With GGA-PBEsol, we obtain for PZT 50/50 (space group No. 25) (under uniaxial strain of -1.5% in the [100] direction) an average volume per atom of 13.6 Å³/atom.

With PBE+U, we obtain for F$_7$Fe$_2$K$_2$Na (space group No. 68) a calculated E$_g$ sampled on the k-grid (possibly larger than the full-zone gap, set to 0 when less than 0.1 eV) of 3.06 eV.

With GGA-PBEsol, we obtain for ilmenite magnesium metastannate (25% unlike-species pairs, R-3 ordering) a cell length a of 5.279 Å, a unit-cell parameter c of 14.10 Å, a crystallographic density D$_x$ of 5.591 g cm⁻³ and a mean distance to the closest neighbouring atom of 2.045 Å. When MgSnO3 (rhombohedral, R-3) is measured, a = 5.234 Å.

With GGA-PBEsol, we obtain for C$_6$Nb$_5$Si (space group No. 157) a D(E) averaged from about 0.4 eV below to about 0.4 eV above E$_F$ of 0.370 states/eV per atom.

With PBE+D3(BJ), we obtain for ordered GaTe$_{0.5}$Se$_{0.5}$ (space group No. 156) an average volume per atom of 27.3 Å³/atom.

With r²SCAN, we obtain for Cu2In2S3Se (space group C2) (+1% uniaxial strain along [010]) a calculated band gap of 0.27 eV. As measured, CuInSe0.5S1.5 (alloy, I-42d) has a band gap of 1.33 eV (film, 295 K, optical transmission).

With GGA-PBE, we obtain for Fe$_2$Ni$_3$Pt$_3$ (space group No. 99) (under uniaxial strain of +1% in the [001] direction) a D(E) averaged from about 0.2 eV below to about 0.2 eV above E$_F$ of 0.886 states/eV per atom, a spin polarization near the Fermi level of -58.98 % and a highest spin moment of any atom of 3.038 Bohr magnetons.

Calculations on ordered Al$_{0.5}$Ga$_{0.5}$N (space group No. 123) with r²SCAN yield a K$_0$ of 261 GPa.

With PBE+U, we obtain for MnNi$_7$O$_8$ (space group No. 225) a highest spin moment of any atom of 4.550 Bohr magnetons.

With SevenNet-l3i5 (machine-learned potential), we obtain for O$_6$Pb$_2$SnZr (space group No. 123) an average volume per atom of 14.5 Å³/atom.

Calculations on Cd2MoC2 (space group Imm2) with MACE-MPA-0 (machine-learned potential) yield a lowest zone-center optical phonon frequency (negative if imaginary) of 27.14 cm-1.

With GGA-PBE, we obtain for CrMoO$_6$ (space group No. 99) (remark: doubtful) an average volume per atom of 15.1 Å³/atom.

With GGA-PBEsol, we obtain for C$_6$Si$_5$Zr (space group No. 156) a lowest zone-center optical phonon frequency (negative if imaginary) of -36.75 cm-1.

With GGA-PBEsol, we obtain for HfWO5 (space group Pm) (-2% biaxial strain in the (010) plane) a cell length a of 3.802 Å, a lattice constant b of 3.802 Å, a unit-cell parameter c of 6.414 Å, a crystallographic density D$_x$ of 8.015 g cm⁻³, a mean distance to the closest neighbouring atom of 1.889 Å and a minimum first-shell distance around W of 1.778 Å.

With PET-OMat-S (machine-learned potential), we obtain for ordered Hf$_{0.25}$Zr$_{0.75}$ (space group No. 47) a heat of formation of 0.04 eV atom⁻¹.

Calculations on ordered W$_{0.5}$Mo$_{0.5}$O$_3$ (space group No. 123) with GGA-PBE yield a D(E) averaged from about 0.2 eV below to about 0.2 eV above E$_F$ of 0.077 states/eV per atom.

With r²SCAN, we obtain for ordered Ta$_{0.75}$Nb$_{0.25}$Co$_2$ (space group No. 160) (spin polarisation off) a D(E) averaged from about 0.4 eV below to about 0.4 eV above E$_F$ of 1.391 states/eV per atom.

Calculations on Se$_5$Sn$_3$Te (space group No. 157) with GGA-PBEsol yield a calculated band gap of 0.20 eV.

With GGA-PBE, we obtain for La2GaScO6 (space group P4/mmm) (on the lattice of La2GaAlO6) a calculated band gap of 2.97 eV.

With GGA-PBEsol, we obtain for cubic perovskite CaMoO3 (space group Pm-3m) (at 6 GPa) a D(E) averaged from about 0.2 eV below to about 0.2 eV above E$_F$ of 0.334 states/eV per atom.

With GGA-PBE, we obtain for FeGa$_2$Se$_4$ (space group No. 121) a heat of formation of -0.45 eV atom⁻¹.

With rev-vdW-DF2, we obtain for GaGe$_2$SbTe$_5$ (space group No. 156) (-1.6% isotropic strain within the (0001) plane) an average volume per atom of 28.0 Å³/atom.

Calculations on Ge$_2$N$_4$Si (space group No. 9) (+1.12% [010]/[001] shear strain) with r²SCAN yield an elastic strain energy of 0.479 meV per atom and a τ of 1.218 GPa.

With r²SCAN, we obtain for Sb$_2$Sc$_2$Se$_3$Te$_3$ (space group No. 160) (remark: doubtful: it includes the strain energy of another functional's geometry) a heat of formation of -0.94 eV atom⁻¹.